Sr₃MgSb₂O₉ (space group P3̄m1, no. 164) | HSE | calculated minimum direct band gap 3.21 eV
Sr₄Ni₃O₉ (space group P321, no. 150) | r²SCAN | average volume per atom 12.5 Å^3/atom
V6O5F19 (space group Cm) | r²SCAN+U+rVV10 | E_f -2.73 eV per atom
Sc2TeSe2 (space group Immm) | HSE06, with r²SCAN's spin-orbit correction | calculated band gap Eg in the photovoltaic cell 1.18 eV
Sr₃Ga₃N₅ (space group P1̄, no. 2) | r²SCAN | average volume per atom 15.4 Å^3/atom
YAgHg₂F₈ (space group I422, no. 97) | r²SCAN | net spin moment 0.00 μ_B/atom
MgB₂C₂ (space group Pnnm, no. 58) | r²SCAN | G 127 GPa | Young's modulus 296 GPa
Be2PN3 (space group Cmc21) | diffusion Monte Carlo on cohesion (with LDA's fixed nodes) | cohesive energy E_coh from diffusion quantum Monte Carlo 5.26 eV per atom
ZrRhSn (space group P-62c) | r²SCAN+DMFT at 600 K with a fixed double counting, paramagnetic | paramagnetic DMFT band gap 0.0 eV | DMFT mass renormalization 1.03 | linear specific-heat coefficient γ (DMFT, per f.u.) 3.4 mJ/(mol K²) | DMFT local moment μ_loc (instantaneous) 1.191 μ_B | local magnetic moment at long times in dynamical mean-field theory 0.03 μ_B
LaMg4Ni2 (space group P42/mnm) | r²SCAN | average volume per atom 20.0 Å^3/atom
Ti₆Fe₇Al₁₇ (space group Fm3̄m, no. 225) | r²SCAN | average volume per atom 14.1 Å^3/atom
SiSe₂ (space group P2₁/c, no. 14) | r²SCAN+rVV10 | G 8 GPa | Young's modulus 21 GPa
(100)-oriented Ga₂AlN₃ surface (space group Cmc2₁, no. 36) | r²SCAN | surface formation energy 1.99 J m-2
FeBeB (space group Pnma, no. 62), double counting: fixed, bands: pbesol, kelvin: 600 | PBEsol+DMFT at 600 K with a fixed double counting, paramagnetic | paramagnetic DMFT band gap 0.0 eV | DMFT mass renormalization 2.06 | linear specific-heat coefficient γ (DMFT, per f.u.) 11.7 mJ/(mol K²) | local magnetic moment at long times in dynamical mean-field theory 0.48 μ_B | largest instantaneous local magnetic moment along one axis from DMFT 1.72 μ_B
FePd₅N (space group Cmmm, no. 65) | r²SCAN | D_calc 10.48 g/cm³ | E_coh per atom 4.23 eV per atom | density of states at the Fermi level 0.672 per eV per atom
HfZrSeS₅ (space group Pm, no. 6) | r²SCAN+rVV10 | D_calc 4.96 g/cm³ | energy relative to competing phases 10 meV atom⁻¹ | E_coh per atom 5.23 eV per atom
Ag₂CdBr₄ (space group I4̄2m, no. 121) | r²SCAN+rVV10 | average volume per atom 30.3 Å^3/atom
stishovite (SiO₂) | r²SCAN | G 226 GPa | Young's modulus 546 GPa [measured: shear modulus 220 GPa (stishovite (rutile structure), 298 K, isotropic average), Young's modulus 536.2 GPa (single crystal, Hill average of measured single-crystal constants)]
Ni₇Si (space group Fm3̄m, no. 225) | r²SCAN | average volume per atom 10.5 Å^3/atom
HfZr₄C₄ (space group C2/m, no. 12) | r²SCAN | average volume per atom 14.4 Å^3/atom
(010)-oriented ScHfSi₂ surface (space group P2₁/m, no. 11) | r²SCAN | surface formation energy 1.62 J m-2
Tl₂GeS₃ (space group P1̄, no. 2) | r²SCAN+rVV10 | average volume per atom 26.4 Å^3/atom
ReRh2Pt2 (space group I4/mmm) | the RPA on formation and cohesion (on r²SCAN's orbitals) | energy of formation from the elements within the RPA -0.10 eV per atom | RPA cohesive energy 6.17 eV per atom
Fe₄Al₃ (space group P1, no. 1) | r²SCAN | bulk modulus 134 GPa